Simulation summary

BaAl2S4 [Ama2] / an optimally tuned hybrid (PBE-based) / short-range HFX fraction α_SR (tuned) 37.7 % / Wannier spread Ω of the orbital used for tuning 2.19 Å²
ordered Na0.5Li0.5GaTe2 [I222] / HSEsol / average volume per atom 27.2 Å3/atom
HgGaAlTe4 [I-4] / r²SCAN+rVV10 / average volume per atom 31.9 Å3/atom
ordered Hg0.5Cd0.5O [Cm] / HSE06 / average volume per atom 15.7 Å3/atom [experiment: Hg0.5Cd0.5O (C2/m): volume = 15.04 Å³/atom (diffraction)]
V5Al2C3 [R-3m] / r2SCAN / bulk modulus 200 GPa
TaNbCl2F6 [C2] / r²SCAN+rVV10 / average volume per atom 16.7 Å3/atom
Rb2Ag2SnSe4 [Ibam] / r²SCAN+rVV10 / net magnetic moment μ 0.00 μB/atom
KPdCrF6 [R3] / r²SCAN+U fit to orders / magnon bandwidth W from a fit to the energies of magnetic configurations 106 meV / θ_CW (fit to energies of magnetic configurations) 213 K / spin stiffness D (fit to magnetic orderings) 86 meV Å²